{"compound": "hexagonal Y2O2S", "space_group": "P-3m1", "method": "vdW-DF-cx", "theoretical bandgap [eV]": 2.85, "lab value": "band gap 4.6 eV"}
{"compound": "wurtzite GaP", "space_group": "P63mc", "system": "(11-20) surface, 7.7 Å film", "method": "WC", "theoretical bandgap [eV]": 1.69, "lab value": "GaP (P63mc): band gap 2.19 eV (nanostructure, film, 10 K, photoluminescence excitation)"}
{"compound": "ilmenite CdSnO3", "space_group": "R-3", "system": "(11-20) surface, 11.0 Å film", "method": "PBE0", "theoretical bandgap [eV]": 3.30, "lab value": "bulk CdSnO3 (ilmenite, R-3): band gap 3.07 eV"}
{"compound": "Al4In2AsP5", "space_group": "P3m1", "method": "PBEsol", "theoretical bandgap [eV]": 1.30}
{"compound": "Ag3Ca3AsP2", "space_group": "P-62c", "method": "PBEsol", "theoretical bandgap [eV]": 0.00}
{"compound": "(11-20) AlGa2P2As surface", "space_group": "P3m1", "system": "5.9 Å thick layer", "method": "PBE", "theoretical bandgap [eV]": 0.50}
{"compound": "Sn3SiS4Se4", "system": "sheet", "method": "HSE06@PBE", "theoretical bandgap [eV]": 1.24}
{"compound": "(11-20) trigonal NbLiO3 surface", "system": "10.3 Å thick layer", "method": "PBE", "theoretical bandgap [eV]": 3.18, "lab value": "bulk NbLiO3 (R3c): band gap 4.19 eV (ultraviolet reflectivity)"}
{"compound": "(11-20) ordered Na0.5K0.5Cl surface", "space_group": "R-3m", "system": "6.4 Å thick layer", "method": "HSE06@PBE", "theoretical bandgap [eV]": 5.37}
{"compound": "LiNbO3-type TaLiO3", "method": "HSE06@PBE", "theoretical bandgap [eV]": 5.67, "lab value": "band gap 4.7 eV"}
{"compound": "(100) PtCo2Ir surface", "space_group": "I-4m2", "system": "3.7 Å thick layer", "method": "PBEsol", "theoretical bandgap [eV]": 0.00}
{"compound": "Sn2VTaS6TeSe", "space_group": "P3m1", "method": "HSE03", "theoretical bandgap [eV]": 0.00}
{"compound": "HfSiO4", "space_group": "Cmmm", "system": "(010) surface, 6.5 Å film", "method": "PBE0@PBE", "theoretical bandgap [eV]": 4.67, "lab value": "bulk HfSiO4 (amorphous): band gap 6.0 eV"}
{"compound": "Te", "system": "(0001) film, about 14 Å thick", "method": "HSE06", "theoretical bandgap [eV]": 0.00}
{"compound": "cubic BN", "method": "HSE06@PBE", "theoretical bandgap [eV]": 5.86, "lab value": "band gap 6.4 eV (zincblende, 300 K, indirect)"}
{"compound": "SnSiO4", "space_group": "Pc", "method": "HSE06@PBE", "theoretical bandgap [eV]": 4.65}
{"compound": "ordered InTe0.5Se0.5", "space_group": "Cm", "system": "2D slab, 2-layer stack", "method": "PBE+D3(BJ)", "theoretical bandgap [eV]": 0.93}
{"compound": "(11-20) wurtzite BeO surface", "system": "13.5 Å thick layer", "method": "PBE0@PBE", "theoretical bandgap [eV]": 8.37, "lab value": "bulk BeO (wurtzite, P63mc): band gap 10.5 eV (approximate value)"}
{"compound": "Cd6S4TeSe", "space_group": "C222", "method": "HSE06", "theoretical bandgap [eV]": 1.57}
{"compound": "W3TeS5", "space_group": "Cm", "method": "HSE06@PBE", "theoretical bandgap [eV]": 1.31}
{"compound": "(010) IrRhO4 surface", "space_group": "Cmmm", "system": "12.7 Å thick layer", "method": "PBEsol", "theoretical bandgap [eV]": 0.00}
{"compound": "GeS2", "space_group": "P42/nmc", "system": "2D slab, 2-layer stack", "method": "LDA", "theoretical bandgap [eV]": 1.06, "lab value": "bulk GeS2 (amorphous): optical gap 3.07 eV (298 K, Tauc gap)"}
{"compound": "CdAsP", "space_group": "I212121", "method": "HSE06@PBE", "theoretical bandgap [eV]": 1.04}
{"compound": "NaNCO", "space_group": "Cm", "method": "r2SCAN", "theoretical bandgap [eV]": 4.89}